Computed values

TlBS₂ (#166) / HISS / calculated bandgap energy E_g from HISS: 2.75 eV / calculated difference between the lowest direct and fundamental band gaps (E_dir − E_g) in HISS: 0.15 eV
sphalerite (zinc sulphide) / HISS / calculated bandgap energy E_g from HISS: 3.92 eV / calculated difference between the lowest direct and fundamental band gaps (E_dir − E_g) in HISS: 0.00 eV; vs experiment: band gap = 3.66 eV (zincblende, 300 K)
Cd₄BeSe₅ (#82) / HISS / calculated bandgap energy E_g from HISS: 2.36 eV / calculated difference between the lowest direct and fundamental band gaps (E_dir − E_g) in HISS: 0.00 eV
c-silicon / HISS / calculated bandgap energy E_g from HISS: 1.42 eV / calculated difference between the lowest direct and fundamental band gaps (E_dir − E_g) in HISS: 2.28 eV; vs experiment: band gap = 1.11 eV (298 K)
MgZn₄Se₅ (#156) / HISS / calculated bandgap energy E_g from HISS: 2.94 eV / calculated difference between the lowest direct and fundamental band gaps (E_dir − E_g) in HISS: 0.00 eV
Ag₂CdO₄ (#141) / HISS / calculated bandgap energy E_g from HISS: 2.69 eV / calculated difference between the lowest direct and fundamental band gaps (E_dir − E_g) in HISS: 0.30 eV
Sr₃Ga₂O₆ (#139) / HISS / calculated bandgap energy E_g from HISS: 3.72 eV / calculated difference between the lowest direct and fundamental band gaps (E_dir − E_g) in HISS: 0.70 eV
monoclinic NaSbS2 (C2/c) / HISS / calculated bandgap energy E_g from HISS: 1.77 eV / calculated difference between the lowest direct and fundamental band gaps (E_dir − E_g) in HISS: 0.00 eV; vs experiment: band gap = 1.73 eV (monoclinic, powder, 300 K, UV-Vis diffuse reflectance)